First-principles data

orthorhombic GdScO3, +1.6% uniaxial strain along [010], other dimensions held / PET-OMat-S (machine-learned potential) / strain energy per atom: 2.137 meV/atom / tension-positive uniaxial stress: 3.228 GPa
Cd2 Se3 Sn1 in #164 / LDA / atomic volume: 23.0 Å³/atom
H2 Na2 O1 Te1 in #6 / LDA / ΔHf: -0.89 eV per atom
Co1 Mn1 in #187, -3% uniaxial strain along [0001] / PBEsol / density of electronic states g(E) within roughly 0.2 eV on either side of the Fermi level: 1.236 states/eV per atom / average Fermi velocity: 3.234 10⁵ m/s / strain energy per atom: 15.22 meV/atom / tension-positive uniaxial stress: -16.41 GPa
rock-salt KCl in Fm-3m / revPBE / Poisson's ratio (Hill): 0.247 / longitudinal acoustic velocity (polycrystalline average): 3.665 km/s / transverse wave speed cT in a polycrystalline solid: 2.125 km/s / Debye temperature from elastic constants: 214.7 K; vs measured: Poisson's ratio = 0.277 (isotropic average of measured elastic constants), longitudinal speed of sound = 3.928 km/s (rock salt, single crystal, 297 K, Hill average of single-crystal elastic constants, resonance), transverse speed of sound = 2.18 km/s (sylvite, isotropic polycrystal average), Debye temperature = 230 K (approximate)
beta-Sn3N4, +3% biaxial strain in the (0001) plane, other dimensions held / PBEsol+D3 / strain energy per atom: 21.77 meV/atom / mean in-plane normal stress in the tension-positive convention: 6.520 GPa
Ca1 O6 Ru2 Sr1 in #225 / PBE / magnetic moment: 0.36 μ_B/atom
Bi1 La1 O6 Ti2 in #123 / PBE / density of electronic states g(E) within roughly 0.2 eV on either side of the Fermi level: 0.598 states/eV per atom
MgZnO2 in P3m1, P3m1 order with 33% unlike pairs / MACE-MPA-0 (machine-learned potential) / atomic volume: 12.3 Å³/atom
O4 Si1 Ti1 in #65, -2.25% uniaxial strain along [100] / MACE-MPA-0+D3(BJ) (machine-learned potential) / strain energy per atom: 6.460 meV/atom / tension-positive uniaxial stress: -10.22 GPa
Bi2 Se1 Te2, 2D sheet, +2% biaxial strain in its plane / HSE06@PBE / computed band gap Eg: 1.33 eV
Ga5 Mn3 V3 in #194 / PBE / ΔHf: -0.11 eV per atom
Ge1 In1 Sb1 Se4 in #160 / PBE+D3(BJ) / density of electronic states g(E) within roughly 0.2 eV on either side of the Fermi level: 0.363 states/eV per atom
Al1 H4 Li1 in #215, +1.5% biaxial strain in the (110) plane / PBEsol / lowest zone-center optical phonon frequency (negative if imaginary): 223.0 cm-1 / ⟨ε∞⟩: 3.366
Ge1 Sb2 Se4 in #119 / HSE03 (remark: doubtful: the step to a band edge, which was taken from another method's bands, may not hold here) / computed band gap Eg: 0.00 eV
Co3 Pd1 Si4 in #146, at 16 GPa / PBEsol / atomic volume: 10.7 Å³/atom
ilmenite-type MgGeO3 in R-3, at 2.5 GPa / HSE06@PBE / computed minimum direct band gap: 6.077 eV; vs measured: MgGeO3 (Pbca) at ambient pressure: optical gap = 5.68 eV (polycrystal, 295 K, diffuse reflectance)
Bi3 P1 in #8 / AM05 / atomic volume: 30.2 Å³/atom
ordered Hf0.5Ti0.5O2 in #115, at 12 GPa / PET-MAD-S 1.6 (machine-learned potential) / atomic volume: 9.9 Å³/atom
Ge2 Ni1 Ru1 in #31, -3% biaxial strain in the (010) plane / PET-OMat-S+D3(BJ) (machine-learned potential) / atomic volume: 13.7 Å³/atom
hexagonal Na3Sb in #194, +0.75% biaxial strain in the (0001) plane / r2SCAN / hole eff. mass (directional harmonic avg.): 0.343 m_0 / strain energy per atom: 0.610 meV/atom / mean in-plane normal stress in the tension-positive convention: 0.439 GPa
GaAlO3 in R32, +1% biaxial strain in the (0001) plane / PBEsol / atomic volume: 9.3 Å³/atom
CdI2-type MgI2 in #164, +1.6% biaxial strain in the (0001) plane, other dimensions held / optB88-vdW / computed band gap Eg: 3.31 eV
beta-NaS in #194, +1% uniaxial strain along [0001], other dimensions held / PBE / lowest zone-center optical phonon frequency (negative if imaginary): 63.67 cm-1